We ran PET-OMAD-S (machine-learned potential) on SrGa4 in I4/mmm and found that its volume is 20.5 Å³ per atom. As measured, SrGa4 (I4/mmm) has a volume of 21.19 Å³/atom (diffraction).

When B8 MgTe (biaxially strained by -2% in the (10-10) plane) is calculated with SevenNet-l3i5+D3(BJ) (machine-learned potential), the volume is 24.9 Å³ per atom. When unstrained MgTe (P63mc) is measured, the volume is 33.00 Å³/atom (diffraction).

We ran PBEsol on tetragonal Ba2TaSnO6 (barium tantalum tin oxide) in No. 123 (biaxially strained by +1.2% in the (100) plane) and found that its volume is 14.8 Å³ per atom.

When Ti5Se4 in I4/m (-0.75% biaxial strain in the (001) plane) is calculated with PET-MAD-S 1.6 (machine-learned potential), the volume is 18.0 Å³ per atom.

We ran SevenNet-l3i5 (machine-learned potential) on Cd4Sb2O in I4/mmm (remark: doubtful: it relaxed to a cell whose proportions differ from the given one's by over 8%) and found that its volume is 23.0 Å³ per atom.

When ZrNi2 in Fd-3m is calculated with rSCAN, the volume is 13.7 Å³ per atom. As measured, ZrNi2 (Fd-3m) has a volume of 13.84 Å³/atom (diffraction).

When Ruddlesden-Popper Sr2SnO4 in I4/mmm (-1% biaxial strain in the (001) plane) is calculated with r²SCAN, the volume is 14.7 Å³ per atom.

We ran MACE-MPA-0+D3(BJ) (machine-learned potential) on zinc-blende GaN in F-43m and found that its volume is 11.4 Å³ per atom. When GaN (P63mc) is measured, the volume is 11.52 Å³/atom (diffraction).

When rock salt AgCl in No. 225 is calculated with PBEsol, the volume is 20.2 Å³ per atom. Measurements on it find a volume of 21.33 Å³/atom (diffraction).

We ran PBE on Hg6S5Se in C2/m and found that its volume is 22.2 Å³ per atom.

We ran vdW-DF-C09 on trigonal Ag5Pb2O6 (silver lead oxide) in No. 162 (-2.4% [0001] uniaxial strain) and found that its volume is 15.2 Å³ per atom. When unstrained Ag5Pb2O6 (P-31m) is measured, the volume is 15.13 Å³/atom (diffraction).

We ran SCAN on trigonal Al3As2Sb in No. 156 and found that its volume is 24.9 Å³ per atom.

We ran r2SCAN+rVV10 on rock salt GeTe and found that its volume is 26.4 Å³ per atom. In the lab, it shows a volume of 27.27 Å³/atom (diffraction).

We ran PET-OMat-S (machine-learned potential) on Al2Ga2SiO8 in C2/m (+1.6% uniaxial strain along [100]) and found that its volume is 10.3 Å³ per atom.

We ran r²SCAN on FeNi2Ge in P4/mmm (-2% biaxial strain in the (001) plane) (remark: not the ground state; doubtful) and found that its volume is 11.3 Å³ per atom.

We ran PBE+D3(BJ) on hexagonal TaMoS4 (tantalum molybdenum sulfide) in No. 187 (biaxially strained by +1% in the (0001) plane) and found that its volume is 18.4 Å³ per atom.

When monoclinic MgZn2O3 (magnesium zinc oxide) in No. 8 (-1% [010] uniaxial strain) is calculated with PBE, the volume is 12.3 Å³ per atom.

When NbSnMo2S8 in P-6m2 is calculated with rVV10, the volume is 20.0 Å³ per atom.

We ran PET-MAD-S 1.6 (machine-learned potential) on triclinic Ge2Sb2Te5 in No. 2 (ordered, space group P-1, 61% unlike pairs) and found that its volume is 31.9 Å³ per atom.

We ran PBE+U on tetragonal Sr5Cr3O10 (strontium chromium oxide) in No. 139 and found that its volume is 13.9 Å³ per atom.

When monoclinic ordered InP0.75As0.25 in No. 8 (biaxially strained by -1% in the (010) plane) is calculated with PET-OMAD-S (machine-learned potential), the volume is 25.7 Å³ per atom.

When Cs2AgSbBr6 double perovskite in Fm-3m is calculated with PET-OMat-S (machine-learned potential), the volume is 36.8 Å³ per atom.

When rhombohedral HfNbC2 (hafnium niobium carbide) in No. 166 is calculated with PBEsol, the volume is 11.6 Å³ per atom.

We ran r²SCAN on Al (biaxially strained by +1% in the (001) plane) and found that its volume is 16.1 Å³ per atom. In experiments on unstrained Al (Fm-3m), the volume is 16.60 Å³/atom (diffraction).

We ran PBE on trigonal ordered In0.5Ga0.5P in No. 156 and found that its volume is 23.6 Å³ per atom.

When CoAgCu2 in Pmm2 (-1.6% uniaxial strain along [001]) is calculated with AM05, the volume is 12.5 Å³ per atom.

When cubic Hf4CN3 in No. 221 is calculated with r²SCAN, the volume is 11.7 Å³ per atom.

We ran MACE-MPA-0 (machine-learned potential) on NaO in P-62m (-2.4% biaxial strain in the (11-20) plane) and found that its volume is 12.9 Å³ per atom. Measurements on unstrained NaO (P-62m) find a volume of 12.40 Å³/atom (diffraction).

We ran WC on PtCoSi2 in Pmn21 and found that its volume is 13.3 Å³ per atom.

When α-NaOH in Cmcm (started as P21/m) is calculated with PBEsol+D3 (remark: doubtful: it relaxed to a cell whose proportions differ from the given one's by over 8%), the volume is 9.8 Å³ per atom. Measurements on NaOH (P21/m) find a volume of 10.98 Å³/atom (diffraction).

When AuBiSbCl in R3m (at 1 GPa) is calculated with LDA, the volume is 30.4 Å³ per atom.

We ran r²SCAN on orthorhombic Pd4AuCuSn2 intermetallic in No. 38 and found that its volume is 16.3 Å³ per atom.